First-principles data

| crystal | symmetry | system | functional | remark | result | measured |
|---|---|---|---|---|---|---|
| monoclinic Al2InAs2P | #6 | - | DFT-PBEsol | doubtful | electron effective mass 0.16 m₀ | - |
| AgCuIn2Se4 | I-4 | +3% shear strain between [001] and [100] | DFT-r2SCAN | doubtful: the gap is so narrow that the bands may be crossed or inverted | theoretical band gap 0.1 eV | AgCuIn2Se4 (alloy, I-42d): band gap 1.09 eV (film, 300 K, optical transmission) |
| tetragonal In3AgLa | #107 | - | DFT-HSE06 | - | mean density of states in a window of roughly ±0.2 eV centred on E_F 0.224 states/eV per atom | - |
| rhombohedral boron arsenide | #166 | - | DFT-r2SCAN | without LO-TO splitting | maximum zone-center phonon frequency (no LO-TO splitting) 858 1/cm | BAs (zinc blende, F-43m): highest zone-centre phonon 697.7 cm⁻¹ (single crystal, Raman spectroscopy) |
| BaPdLi2 | R-3m | - | DFT-r2SCAN | without LO-TO splitting | maximum zone-center phonon frequency (no LO-TO splitting) 388 1/cm | - |
| MgPt6Si | P4/mmm | - | MACE-MPA-0 (machine-learned potential) | without LO-TO splitting | maximum zone-center phonon frequency (no LO-TO splitting) 272 1/cm | - |
| 3R-tungsten diselenide | #160 | under biaxial strain of -0.5% in the (0001) plane | RS-DDH | - | theoretical band gap 1.4 eV | unstrained WSe2 (2H, P63/mmc): band gap 1.2 eV |
| tetragonal Ta2HfN | #129 | - | r2SCAN+SOC | - | mean density of states in a window of roughly ±0.2 eV centred on E_F 0.601 states/eV per atom | - |